compound, symmetry, case, theory, remark, result
LaRhGe3, "I4mm, no. 107", -, DFT-r2SCAN, -, bulk modulus K 105 GPa
Nb5Sn, "P-3m1, no. 164", -, DFT-r2SCAN, -, volume 18.5 Å3/atom
CaPd5P2, "Immm, no. 71", (103)-oriented surface, the study of adsorption in HSE06+D4 (starting from r²SCAN's structures), -, HSE06-D4 Ead of H -0.83 eV; HSE06-D4 Ead of S -1.36 eV; hydrogen adsorption energy minus sulfur adsorption energy using HSE06 with the D4 dispersion correction 0.53 eV
LaSn2, "Cmmm, no. 65", -, DFT-r2SCAN, -, crystal density 7.01 g/cm³; decomposition energy (negative if stable) 11 meV per atom; atomization energy per atom 4.17 eV atom⁻¹; DOS at the Fermi level 0.44 per eV per atom
Sr8Pa3RuF44, P1, -, DFT-r2SCAN, the magnetic order is undecided, maximum atomic magnetic moment μ_max 1.60 μ_B; saturation magnetisation μ_0M_s 0.04 T; energy by which FM order is favored over the best competing order 0.0 meV per magnetic atom
Mg5Nb4O15, "P-3c1, no. 165", -, DFT-r2SCAN, -, computed Eg 2.78 eV
Mg6AuIn3, "P21/m, no. 11", (10-2)-oriented surface, DFT-r2SCAN, -, work function 3.78 eV
La4N3F, "Cmmm, no. 65", (110)-oriented surface, DFT-r2SCAN, -, surface energy γ 1.04 J m⁻²
BaSi2-type SrGe2, -, -, DFT-HSE06, -, computed minimum direct band gap 1.04 eV; computed SOC-corrected band gap 0.77 eV
MgZn23Ga24O24N24, "Cm, no. 8", -, DFT-r2SCAN, -, crystal density 5.80 g/cm³; decomposition energy (negative if stable) 84 meV per atom; atomization energy per atom 4.09 eV atom⁻¹
orthorhombic CaCl2, "Pnnm, no. 58", -, an estimate of Ce³⁺'s light (r²SCAN+U ΔSCF and a learned potential's force constants), -, estimated Ce³⁺ Stokes shift 0.15 eV; estimated spectral width of each of the two luminescence bands of trivalent cerium at room temperature 153 meV
K2ZnGe2O6, "C2221, no. 20", (010)-oriented surface, DFT-r2SCAN, -, surface energy γ 0.80 J m⁻²
Zn2GeSe4, I-4, -, DFT-HSE06, -, computed Eg 2.04 eV
Sc4S, "R-3m, no. 166", -, DFT-r2SCAN, -, bulk modulus K 65 GPa
Hf5Tl2C3, "R-3m, no. 166", -, DFT-r2SCAN, -, volume 16.7 Å3/atom
RaAl2O4, P6322, -, r²SCAN+rVV10, -, net magnetization 0.00 μB per atom